First-principles data

At the r2SCAN level, V<sub>3</sub>Cu<sub>3</sub>O<sub>8</sub> [#166] shows a magnetic moment of 0.1 μB/atom.

According to PBEsol, MgV<sub>2</sub>O<sub>6</sub> [#12] (uniaxially strained by +1.6% along [100]) has a volume per atom of 13 Å³/atom. Experiment gives unstrained MgV2O6 (C2/m) a volume of 11.28 Å³/atom (diffraction).

According to r2SCAN+SOC, YLuP<sub>4</sub>C<sub>4</sub> [#83] has an electronic DOS in a window of about ±0.2 eV centered on the Fermi energy of 0.401 states/eV per atom.

At the SCAN level, Mo<sub>2</sub>N [#141] shows an electronic DOS in a window of about ±0.2 eV centered on the Fermi energy of 0.623 states/eV per atom.

At the PBE level, SnSi<sub>4</sub>C<sub>5</sub> [#156] (uniaxially strained by -2% along [0001]) shows a volume per atom of 11 Å³/atom.

At the HSE06@PBE level, an atomically thin sheet of InGaS<sub>2</sub> (remark: doubtful) shows an E<sub>vac</sub> − E<sub>CBM</sub> of 3.8 eV.

At the PBEsol level, Ta3Al3C5 [P63/mmc] (-0.5% uniaxial strain along [1-100]) shows a mean lateral strain ε<sub>lat</sub> of 0.149 %.

According to PBE, MgZn3O4 [P3m1] (-3% biaxial strain in the (0001) plane) has a directionally averaged hole effective mass (harmonic mean) of 0.788 mₑ, an energy relative to the unstrained structure of 15.59 meV per atom and an average of the two in-plane principal stresses (tension taken as positive) of -6.736 GPa.

According to PBE, RbInZr<sub>2</sub>O<sub>6</sub> [#121] (P = 4 GPa) (remark: without LO-TO splitting) has a highest phonon wavenumber at q = 0 (without LO–TO splitting) of 770 1/cm.

According to r2SCAN+rVV10, TiHf2NbC4 [C2/m] has an electronic DOS in a window of about ±0.2 eV centered on the Fermi energy of 0.210 states/eV per atom.

According to PW91, rock-salt HfC [Fm-3m] has a volume per atom of 13 Å³/atom.

At the MACE-MPA-0 (machine-learned potential) level, CuZn2O3 [P3m1] (remark: without LO-TO splitting) shows a highest phonon wavenumber at q = 0 (without LO–TO splitting) of 461 1/cm.

According to PBE, MgCu<sub>3</sub>O<sub>4</sub> [#215] (remark: doubtful) has a spin polarization P close to the Fermi level of -43.69 %.

According to PBEsol, Ag1 Er1 Ni4 [F4̄3m] (-1% equibiaxial strain in (001)) has a density ρ of 10.62 g/cm3, an average distance from each atom to its closest neighbor of 2.531 Å, a shortest Ag–neighbor distance in the first coordination shell of 2.816 Å, a longest center-to-vertex distance in the Ag coordination polyhedron of 2.959 Å and a lattice strain perpendicular to the (001) planes of 1.122 %.

At the PBEsol level, SnGe9Si2 [P3m1] (+2.4% biaxial strain in the (0001) plane, other dimensions held) shows an average distance from each atom to its closest neighbor of 2.483 Å, a shortest Ge–neighbor distance in the first coordination shell of 2.443 Å and a longest center-to-vertex distance in the Ge coordination polyhedron of 2.667 Å.

At the MACE-MPA-0 (machine-learned potential) level, ZrAg<sub>5</sub>Sn<sub>2</sub> [#25] shows a volume per atom of 20 Å³/atom.

According to PBE, TiPtSe4 [P2/m] (remark: doubtful: it includes the strain energy of another functional's geometry) has an E<sub>f</sub> of -0.6 eV per atom.

At the PBEsol level, GaBN<sub>2</sub> [#160] (P = 5 GPa) shows a conduction-band effective mass of 0.43 mₑ.

At the HSE06@PBE level, Zr<sub>2</sub>SnGeO<sub>8</sub> [#35] shows a computed min. direct gap of 4.372 eV.

According to LAK, K<sub>3</sub>ClI<sub>2</sub> [#164] has a conduction-band effective mass of 0.39 mₑ.

At the LDA level, MoGeSi [#99] shows an electronic DOS in a window of about ±0.4 eV centered on the Fermi energy of 0.172 states/eV per atom.

At the AM05 level, δ-TaN [Fm-3m] shows an incompressibility of 361 GPa. When TaN (phase not stated) is measured, the bulk modulus is 288 GPa.

According to r2SCAN, HfNbNO<sub>3</sub> [#4] (-1.5% (001) biaxial strain) has a volume per atom of 11 Å³/atom.

At the PBE level, Sc<sub>2</sub>InN<sub>3</sub> [#164] (P = 3 GPa) shows a unit-cell edge length a of 3.238 Å, a c lattice constant of 7.827 Å, a density ρ of 5.764 g/cm3, an average distance from each atom to its closest neighbor of 2.262 Å, a shortest N–neighbor distance in the first coordination shell of 2.243 Å and a longest center-to-vertex distance in the N coordination polyhedron of 2.324 Å.

According to SCAN, YSc<sub>3</sub>Ga<sub>3</sub>N<sub>7</sub> [#160] (remark: doubtful: it includes the strain energy of another functional's geometry) has an E<sub>f</sub> of -1.2 eV per atom.

At the PBEsol level, Ti<sub>2</sub>MoMn [#10] shows a volume per atom of 14 Å³/atom.

At the PBEsol level, CsTlTiF<sub>6</sub> [#156] (uniaxially strained by -3% along [11-20]) shows a volume per atom of 18 Å³/atom.

At the PBEsol level, ZrVN<sub>2</sub> [#164] (biaxially strained by -4.5% in the (0001) plane, cell otherwise fixed) shows a lowest q = 0 optical phonon frequency ν<sub>opt</sub> (minus sign if imaginary) of 214.3 1/cm.

At the rev-vdW-DF2 level, NbMo3Se2Te6 [Cm] shows an E<sub>f</sub> of -0.4 eV per atom.

At the PBE level, Pb<sub>5</sub>GeS<sub>4</sub>Se<sub>2</sub> [#12] (remark: doubtful) shows a directionally averaged hole effective mass (harmonic mean) of 0.137 mₑ.

At the PET-OMat-S+D3(BJ) (machine-learned potential) level, W<sub>3</sub>MoSe<sub>4</sub>Te<sub>4</sub> [#25] (remark: without LO-TO splitting) shows a highest phonon wavenumber at q = 0 (without LO–TO splitting) of 311 1/cm.

According to PBE+D3, La<sub>2</sub>S<sub>2</sub>Te [#139] (P = 6 GPa) has a directionally averaged hole effective mass (harmonic mean) of 0.320 mₑ.